Within vdW-DF-cx, MgCdSn2O6 (space group R3) is found to have a calculated band gap of 1.89 eV. LiLuPtGe (space group #216) was studied in optB86b-vdW, where its volume equals 16.6 Å³/atom. Cr8Co6PdPt (space group P2/m) was studied in r2SCAN, where its bulk modulus equals 212 GPa. Within r2SCAN, Pd7Cd (space group Fm-3m) (-1.2% biaxial strain in the (110) plane) is found to have a volume of 15.2 Å³/atom. Within LDA, Sn8Bi2AsP3 (space group #6) is found to have a calculated band gap of 0.00 eV. Within PET-OMat-S (machine-learned potential), Cu3As2O8 (space group #2) (-0.75% [100] uniaxial strain) (remark: not the ground state) is found to have an energy relative to the unstrained cell of 0.159 meV/atom and a uniaxial stress, positive in tension of -0.529 GPa. carbon diselenide (space group #64) was studied in r2SCAN+rVV10, where its energy relative to the Pbcn structure equals -11.33 meV/atom. Within vdW-DF-cx, zincblende aluminum nitride (P = 12 GPa) is found to have a volume of 10.1 Å³/atom. Experimentally, AlN (P63mc) at ambient pressure has a volume of 10.43 Å³/atom (diffraction). TaNbCo5Ni (space group P4/mmm) was studied in r2SCAN-L (remark: doubtful: it includes the strain energy of another functional's geometry), where its formation energy equals -0.17 eV/atom. Al2Se3 (space group Pna21) was studied in PBEsol, where its onset of strong absorption (10 per μm) equals 2.316 eV, its reflectance at 589 nm equals 31.49 %, its refractive index at 589 nm equals 3.515, its extinction coefficient at 589 nm equals 0.371, its refractive index at 193 nm equals 2.040 and its extinction coefficient at 193 nm equals 2.451. SrMgLiSi2 (space group #131) was studied in PBEsol, where its elastic constant C33 equals 98.56 GPa, its elastic constant C44 equals 49.95 GPa, its Poisson's ratio (Hill average) equals 0.192, its longitudinal speed of sound in a polycrystal equals 6.073 km/s, its transverse speed of sound in a polycrystal equals 3.750 km/s and its elastic Debye temperature equals 445.3 K. MgRh6Pd (space group #12) was studied in r2SCAN, where its density of states within about 0.2 eV of the Fermi level equals 1.113 states/eV per atom. Co3Pt2 (space group #164) (lattice fixed to that of Co3Ni2) was studied in LDA, where its net magnetic moment equals 0.00 μB/atom. ScTiCu4 (space group P4/mmm) was studied in PBEsol+DMFT, where its largest lasting moment of a d shell in the paramagnet equals 0.345 μB, its largest instantaneous moment of a d shell equals 1.684 μB and its mass enhancement of the quasiparticles equals 1.312. Within SevenNet-l3i5 (machine-learned potential), Ba2SnTeS6 (space group #31) is found to have a formation energy of -0.96 eV/atom. V4AgAuS8 (space group #8) was studied in PBEsol, where its density of states within about 0.4 eV of the Fermi level equals 0.588 states/eV per atom. Within MS-B86bl, Co4Al3Si (space group #123) (P = 10 GPa) is found to have a net magnetic moment of 0.17 μB/atom. V5Pd2 (space group #139) was studied in mBEEF (remark: doubtful: it includes the strain energy of another functional's geometry), where its formation energy equals -0.19 eV/atom. Within PET-OMat-S (machine-learned potential), NiAl2 (space group Fm-3m) (on the lattice of PdAl2) is found to have a shear modulus (Hill average) of 38.75 GPa, a Young's modulus (Hill average) of 95.72 GPa, an elastic constant C11 of 105.8 GPa, an elastic constant C12 of 37.41 GPa, an elastic constant C44 of 42.11 GPa and a Poisson's ratio (Hill average) of 0.235. Within vdW-DF-cx, Ti4SnSiC2 (space group #187) (-1% [11-20] uniaxial strain) is found to have a density of states within about 0.2 eV of the Fermi level of 0.406 states/eV per atom. titanium oxyfluoride (space group #123) was studied in LDA, where its shear modulus (Hill average) equals 75.71 GPa, its Young's modulus (Hill average) equals 195.0 GPa, its elastic constant C11 equals 340.8 GPa, its elastic constant C12 equals 21.75 GPa and its elastic constant C13 equals 31.79 GPa. Within PET-OMAD-S+D3(BJ) (machine-learned potential), Sc2Bi2Sb2Se9 (space group Cm) is found to have a lowest optical phonon at the zone centre (negative if imaginary) of 45.70 cm⁻¹. Within PBEsol, SmNiSi (space group I41md) is found to have a formation energy of -0.64 eV/atom. Within r2SCAN+rVV10, Sc2Si4O11 (space group #2) (-0.8% [100] uniaxial strain) (remark: doubtful) is found to have a hole mass (harmonic mean over directions) of 5.538 m_e.